How well do first-principles methods describe MnTe (P63/mmc)?

Band gap. Calculations give 0.00 eV with AM05, 0.00 eV with WC+SOC, 0.00 eV with RPBE, 0.00 eV with DFT (PBEsol), 0.00 eV with LDA (VWN), 0.23 eV with DFT (r2SCAN), 0.00 eV with PBE+rVV10L, 0.00 eV with revTPSS, 0.00 eV with PBEsol+SOC, 0.00 eV with vdW-DF, 0.00 eV with WC and 0.16 eV with rSCAN. In the lab it is 1.3 eV (roughly, an indirect gap, at liquid-helium temperature, on a bulk sample).

Formation energy. Calculations give -0.064 eV/atom with DFT (PBEsol) and -0.028 eV/atom with DFT-LDA. Experiment gives -26.6 kcal/mol, or -0.577 eV/atom (formation enthalpy, 298 K, calorimetry), -26.2 kcal/mol, or -0.568 eV/atom (formation enthalpy, 298 K, vaporisation measurements), -111.3 kJ/mol, or -0.5768 eV/atom (formation enthalpy, NiAs type) and -109.2 kJ/mol, or -0.5659 eV/atom (formation enthalpy, hexagonal, 298 K).

Lattice constant a. Calculations give 3.988 Å with DFT (PBEsol). Measurements give 4.143 Å (α, NiAs type, 293 K).